Simulation summary

RbNaS [P4/nmm], (100) slab, 11.6 Å thick layer by r²SCAN -> E_surf 0.42 J/m^2
TiW2NbO8 [Cmmm], (010) slab, 10.3 Å thick layer by r²SCAN -> average nearest-neighbor distance ⟨dNN⟩ 1.959 Å, extent of the slab's atomic coordinates along the surface normal 10.02 Å, shortest interatomic distance 1.835 Å
W2Mo3S6Se4 [Cm] by r2SCAN+D3(BJ) -> hole conductivity effective mass (directional harmonic mean) 0.771 m_0
Nb2GaC MAX phase [P6_3/mmc], Al at the Ga position, substitution level 1/8 by HSE -> near-Fermi-level density of states (DOS, window half-width ≈ 0.4 eV) 0.310 states/eV per atom
Ba6Ag5Ga [C2/m] by HSE -> near-Fermi-level density of states (DOS, window half-width ≈ 0.4 eV) 0.695 states/eV per atom
huanzalaite (MgWO4), Mo at the Mg position, substitution level 1/4 by r²SCAN -> unit-cell parameter a 4.690 Å, b-axis length 5.682 Å, unit-cell parameter c 4.989 Å, average distance from the dopant site to its 6 nearest neighbors 2.093 Å, per-atom volume change ΔV/V0 1.383 %
RbIO3 [Pmn21] by HSE -> volume per atom 19.2 A^3/atom [expt.: RbIO3 (Pm-3m): volume = 18.47 Å³/atom (diffraction)]
Mg2ScCu9 [C2/m] by HSE -> near-Fermi-level density of states (DOS, window half-width ≈ 0.4 eV) 0.372 states/eV per atom